Computed values

* hexagonal pentatitanium trisilicide: PET-MAD-S 1.6 (machine-learned potential) volume 15 Å³/atom; vs experiment: volume = 15.57 Å³/atom (diffraction)
* hexagonal CoNi3 (P-6m2, no. 187): r²SCAN volume 11 Å³/atom
* monoclinic ordered NaBa0.5Sr0.5BO3 (C2/m, no. 12), 60% unlike-species pairs, C2/m ordering: GGA-PBEsol volume 13 Å³/atom
* Sc8ZrP6 (R-3), at 1.5 GPa: PET-OMAD-S (machine-learned potential) volume 20 Å³/atom
* monoclinic Li2HgSiSSe3 (Cm, no. 8): r²SCAN volume 23 Å³/atom
* orthorhombic MnNi5Cu6 (Immm, no. 71), at 3 GPa: GGA-PBEsol volume 11 Å³/atom
* trigonal TiMnTe4 (P-3m1, no. 164): rev-vdW-DF2 volume 26 Å³/atom
* triclinic C20H20F6O4PS12 (P-1, no. 2), uniaxial strain ∥ [010]: +0.75%: r2SCAN+D3(BJ) volume 12 Å³/atom; vs experiment: unstrained C20H20F6O4PS12 (P-1): volume = 12.20 Å³/atom (293 K, diffraction)
* monoclinic ordered In0.625Ga0.375As (C2/m, no. 12): GGA-PBEsol volume 21 Å³/atom
* rhombohedral Co2Al5 (R-3m, no. 166), magnetic moments reversed on every other (11-20) plane: GGA-PBEsol volume 14 Å³/atom; vs experiment: Co2Al5 (P63/mmc): volume = 13.67 Å³/atom (diffraction)
* monoclinic ZnCdVN3 (Cm, no. 8): GGA-PBEsol volume 13 Å³/atom
* hexagonal Cu6Ga2BiSb (P-6m2, no. 187): PET-OMAD-S (machine-learned potential) volume 16 Å³/atom
* Mg2ZnHgSe4 (Cm), -2% uniaxial strain along [100]: BEEF-vdW volume 27 Å³/atom
* rhombohedral ZnSnS3 (R-3, no. 148): r2SCAN+D3(BJ) volume 21 Å³/atom
* monoclinic Cu4BeZnGe2Se6Te2 (Pm, no. 6), biaxial ε_∥ = +1.6%, (001) plane: GGA-PBEsol volume 22 Å³/atom
* monoclinic K4NiPdS4 (C2/m, no. 12), biaxial ε_∥ = -3.6%, (001) plane: MACE-MPA-0+D3(BJ) (machine-learned potential) volume 22 Å³/atom
* Ag7Al3 (C2/m): GGA-PBEsol volume 16 Å³/atom
* Cr3Pb3STe5 (Cm): PET-OMat-S (machine-learned potential) volume 28 Å³/atom
* orthorhombic Zr3Co3Zn2Hg (Amm2, no. 38), 33% unlike-species pairs, Amm2 ordering: GGA-PBEsol volume 16 Å³/atom
* tetragonal Ta3Co2 (I4/mmm, no. 139): EAM (force field) volume 15 Å³/atom
* ZrV2SiC4 (P3m1): r²SCAN volume 12 Å³/atom
* TaPb2 (Fddd): SevenNet-l3i5 (machine-learned potential) volume 25 Å³/atom
* FeCo3Au3 (Cm), -3% uniaxial strain along [100]: r²SCAN volume 14 Å³/atom
* monoclinic Nb3Mo2WC2N4 (Cm, no. 8): MACE-MPA-0 (machine-learned potential) volume 11 Å³/atom